First-principles data

| crystal | symmetry | system | functional | computed largest gap near EF [eV] | computed electronic gap between occupied and empty levels [eV] | measured |
|---|---|---|---|---|---|---|
| rutile magnesium fluoride | P42/mnm | Au_Mg, 1-in-8 doping, with +1.5% equibiaxial strain parallel to (001) | LDA | 2.288 | 0.253 | undoped MgF2 (P42/mnm): band gap = 12.4 eV (reflectance) |
| SiGe | Cc | - | PBE | 0.244 | 0.244 | Si0.5Ge0.5 (alloy, amorphous): optical gap = 1.43 eV (film, hydrogenated a-Si,Ge:H, about 50 at.% Ge, magnetron sputtered, Tauc plot) |